Formula; Symmetry; Case; Theory; Remark; Result; experiment
Sn2Sb; I41/amd, tetragonal; -; r2SCAN+rVV10, from the Fermi surface; -; average plasma frequency 7.28 eV; -
MgVS2; P4/mmm; -; r2SCAN+rVV10; -; V/N 16.7 Å³/atom; -
Ni2GaGe; Pmm2, orthorhombic; spin-orbit: if heavy; DFT-r2SCAN; -; "phonon-limited resistivity along the most conductive direction at 300 K 6.28 micro-ohm cm; resistivity anisotropy ρ_max/ρ_min 6.75; r2SCAN Ziman electron-phonon resistivity at 77 K, SOC-corrected where applicable 2.19 micro-ohm cm; temperature coefficient of the phonon-limited resistivity at 300 K (r2SCAN, with any spin-orbit correction) 0.365 % per K; τ_Drude (300 K, r2SCAN, SOC-corrected where applicable) 15.7 fs; plasma frequency (r2SCAN, with any SOC correction) 4.65 eV"; -
RbTlAl2O4; Pmn21, orthorhombic; -; DFT-r2SCAN; -; "shear elastic modulus 41 GPa; E-modulus 106 GPa"; -
RbTlCdTe3; Cc, monoclinic; -; r2SCAN+rVV10; -; V/N 39.0 Å³/atom; -
Co3RuB5; Cm, monoclinic; -; DFT-r2SCAN; -; "mass per unit volume 7.11 g/cm3; ΔE vs. competing phases 249 meV/atom; cohesion energy 5.76 eV atom⁻¹; DOS(EF) 0.37 per eV per atom"; -
MgIn2Te2Se2; C2, monoclinic; wavelength: 430, thickness: 400, diameter: 20, bias: 0.8, gap: HSE06, bands: semilocal; a photodiode's simulation (drift-diffusion, with HSE06's gap and AMSET on r2SCAN's bands); -; "photodiode 3 dB bandwidth 37.64 GHz; QE (λ = 430 nm) 100 %; bandwidth-efficiency product 37.64 GHz; saturation photocurrent density 5415.5 A/cm²"; -
Ti5HgB8; P-6m2, hexagonal; -; DFT-r2SCAN; -; bulk modulus B0 211 GPa; -
BNH; Cm, monoclinic; -; r2SCAN+D4; -; formation energy -0.84 eV atom⁻¹; -
Ba6Sr3Pb3Cu6Sn6Sb2S32; R3, rhombohedral; element: Sb; DFT-r2SCAN; -; "range of ¹²¹Sb isomer shifts across sites 0.07 mm/s; ¹²¹Sb quadrupole coupling constant 0.54 mm/s"; -
LiNbSiO5; Pnma, orthorhombic; -; DFT-r2SCAN; -; total magnetic moment per atom 0.00 Bohr magnetons per atom; -
CsNa2Sn3Sb3; P3m1, trigonal; temperature: 300; r2SCAN+rVV10; -; "lattice thermal conductivity along the most conductive direction at 300 K (BTE, r2SCAN) 1.21 W m⁻¹ K⁻¹; lattice contribution to the thermal conductivity at 300 K (directional average, single isotope per element, r2SCAN + BTE) 1.00 W m⁻¹ K⁻¹; relative weight of four-phonon processes in the scattering of heat-conducting phonons at 300 K (r2SCAN Boltzmann transport) 14.5 %; r2SCAN BTE mean free path Λ50 at 50% thermal conductivity accumulation at 300 K 13.0 nm; r2SCAN-BTE κl ∥ a at 300 K 1.21 W m⁻¹ K⁻¹; κL along b at 300 K (r2SCAN, phonon BTE) 1.21 W m⁻¹ K⁻¹"; -
RbBiMo2O8(011) surface; P21/c, monoclinic; -; DFT-r2SCAN; -; specific surface energy 0.34 J/m^2; -
InN; Pbam, orthorhombic; temperature: 300; Boltzmann equation in PET-MAD, on a structure that the potential relaxed and DFT didn't; without scattering by electrons; "lattice thermal conductivity along the b axis at 300 K from the Boltzmann transport equation with a machine-learning potential 52.96 W m⁻¹ K⁻¹; κph ∥ c (300 K, BTE, ML potential) 68.85 W m⁻¹ K⁻¹"; InN (wurtzite, P63mc): thermal conductivity = 1 W/(cm K), or 100 W/(m K) (300 K)
rock salt TbSb; -; -; r2SCAN+rVV10; -; V/N 29.6 Å³/atom; volume = 29.52 Å³/atom (diffraction)
Ca6Sn2NH; Fm-3m; (111) surface; DFT-r2SCAN; -; specific surface energy 0.76 J/m^2; -